{"compound": "Bi₅Ga₂O₁₂", "space_group": "C2/m, #12", "system": "(100)-oriented surface", "method": "r2SCAN meta-GGA", "Ead (intact NH₃, r2SCAN) [eV]": -0.53}
{"compound": "Sn₄P₃", "space_group": "R3̄m, #166", "method": "r2SCAN meta-GGA", "ΔHf [eV/atom]": -0.01}
{"compound": "Zr₅As₂Te₄", "space_group": "R3̄m, #166", "method": "r2SCAN+rVV10", "mean atomic volume [A^3/atom]": 24.4}
{"compound": "CsTbCdTe₃", "space_group": "Cmcm, #63", "method": "HSE06 hybrid DFT", "remark": "4f levels left out", "computed smallest direct gap [eV]": 2.25}
{"compound": "LaGd₇Nb₈O₃₂", "space_group": "C2, #5", "method": "r2SCAN meta-GGA", "B0 [GPa]": 139}
{"compound": "Ti5Te4", "space_group": "I4/m", "system": "no spin", "method": "r2SCAN+rVV10", "B0 [GPa]": 75}
{"compound": "MgZn₂O₃", "space_group": "Cmc2₁, #36", "method": "HSE06 hybrid DFT", "computed smallest direct gap [eV]": 3.41, "ρ [g/cc]": 4.72, "decomposition energy ΔEd (compound minus competing phases) [meV per atom]": 25, "measured": "MgZn2O3 (alloy, P63mc): band gap = 3.99 eV (film, optical transmission)"}
{"compound": "TaRuB", "space_group": "Pmma, #51", "system": "(311)-oriented surface", "method": "BEEF-vdW, on RPBE's structures", "E_ads(H) from BEEF-vdW [eV]": -0.82}
{"compound": "Na₅Gd₄Si₄O₁₆F", "space_group": "I4̄, #82", "method": "r2SCAN meta-GGA", "B0 [GPa]": 111}
{"compound": "BaGe₂O₅", "space_group": "Cmce, #64", "method": "r2SCAN meta-GGA", "crystal elongation from the Wulff construction": 1.12, "flatness of the equilibrium crystal habit": 2.22, "largest {hkl} Wulff area fraction [%]": 53, "weighted surface energy of the Wulff shape [J m⁻²]": 0.62, "formation energy of a 5 nm nanoparticle [eV/atom]": -2.165, "sphericity of the equilibrium crystal shape": 0.795}
{"compound": "Ti5Co2Zn4", "space_group": "I4/mmm", "method": "r2SCAN meta-GGA", "ΔHf [eV/atom]": -0.28}
{"compound": "Ag₂CuSnS₄", "space_group": "I4̄2m, #121", "system": "(213)-oriented surface", "method": "r2SCAN+rVV10", "surface energy [J m⁻²]": 0.61}